DFT results

Calculations on CrMoSi4C6 in P3m1, No. 156 with BLYP (remark: doubtful: it includes the strain energy of another functional's geometry) yield a formation enthalpy of 0.02 eV per atom.
With r²SCAN, we obtain for TiHf2O6 (titanium hafnium oxide) in P-31m, No. 162 a formation enthalpy of -3.42 eV per atom.
Calculations on AuAlS2 in I-42d with LDA yield a formation enthalpy of -0.69 eV per atom.
With HSE06, we obtain for CoIrAg in I4mm a formation enthalpy of 0.17 eV per atom.
With MACE-MPA-0+D3(BJ) (machine-learned potential), we obtain for Zn3AsCl2I in Pm, No. 6 a formation enthalpy of -0.76 eV per atom.
Calculations on Nb2Pd2LiAg intermetallic in Amm2, No. 38 with PBEsol yield a formation enthalpy of 0.01 eV per atom.
With HSE06+D3(BJ), we obtain for Tl2Ga2SSe3 in R3m (remark: doubtful: it includes the strain energy of another functional's geometry) a formation enthalpy of -0.41 eV per atom.
With r²SCAN, we obtain for V3WAl2C2 (vanadium tungsten aluminum carbide) in P3m1, No. 156 a formation enthalpy of -0.49 eV per atom.
With TM, we obtain for Ba2SrSeO6 in Fm-3m a formation enthalpy of -2.29 eV per atom.
With LDA, we obtain for SnGeSi4 in P3m1, No. 156 (remark: doubtful: it includes the strain energy of another functional's geometry) a formation enthalpy of 0.10 eV per atom.
With BEEF-vdW, we obtain for Ru3AgNi2 intermetallic in P3m1, No. 156 a formation enthalpy of 0.17 eV per atom.
With LDA, we obtain for vanadium aluminium carbide (V2AlC) in R3m, No. 160 (remark: doubtful: it includes the strain energy of another functional's geometry) a formation enthalpy of -0.58 eV per atom. In experiments on V2AlC (P63/mmc), the formation enthalpy is -0.4879 eV/atom (298 K, from measured equilibrium temperature).